Simulation summary

[PBEsol] ilmenite-type magnesium titanium trioxide, Al on the Mg site (Al_Mg), 1 of 8 replaced: lattice constant a = 5.036 Å, lattice constant c = 13.77 Å, mean distance from the doped site to its 6 nearest neighbours = 1.954 Å, change in volume per atom = -1.168 %
[LDA] GaAlO3 [R-3], (10-11) surface, 4.1 Å film (remark: doubtful: it includes the strain energy of another functional's geometry): surface energy = 1.63 J/m²
[r²SCAN] Sn2AuAg4In5 [Cm]: mean distance from Au to its 9 nearest neighbours = 2.947 Å, mean distance from Sn to its 9 nearest neighbours = 3.123 Å
[PBEsol] corundum-type In2O3 [R-3c], (0001) surface, 9.7 Å film: mean distance to the nearest neighbour = 2.078 Å, distance between the film's outermost nuclei = 7.356 Å, shortest distance between two atoms = 1.989 Å
[r²SCAN] mercury(II) sulfate (HgSO4) [Pmn21, orthorhombic], (100) surface plane, film thickness 6.6 Å: computed band gap = 2.07 eV; vs observed: bulk HgSO4 (Pmn21): band gap = 4.13 eV (298 K, UV-Vis-NIR transmittance)
[PBE] WMoGeSi3 [P4mm, tetragonal]: lattice constant a = 3.252 Å, lattice constant c = 7.983 Å
[MACE-MPA-0 (machine-learned potential)] CoNiSi4 [R-3m, rhombohedral], Sn on the Si site (Sn_Si) (10-fold site), 1 of 16 replaced: substitution energy = 1.51 eV
[PBE] ZnIn2 (101) [I4/mcm, tetragonal], film thickness 6.6 Å: density of states within about 0.2 eV of the Fermi level = 0.536 states/eV per atom
[PET-MAD-S 1.6 (machine-learned potential)] Ti2MoSi6 [C222, orthorhombic]: formation energy = -0.49 eV per atom
[PBE] TaNbAsP [Imm2]: density of states within about 0.2 eV of the Fermi level = 0.170 states/eV per atom, mean Fermi velocity = 3.361 10⁵ m/s
[PBE] L10 NiZn [P4/mmm], (110) surface, 9.6 Å film (remark: doubtful): density of states within about 0.2 eV of the Fermi level = 0.403 states/eV per atom
[LDA] Ge5C3 [P-43m, cubic], N on the C site (N_C), 8.33% N doping: computed gap between filled and empty levels = 0.000 eV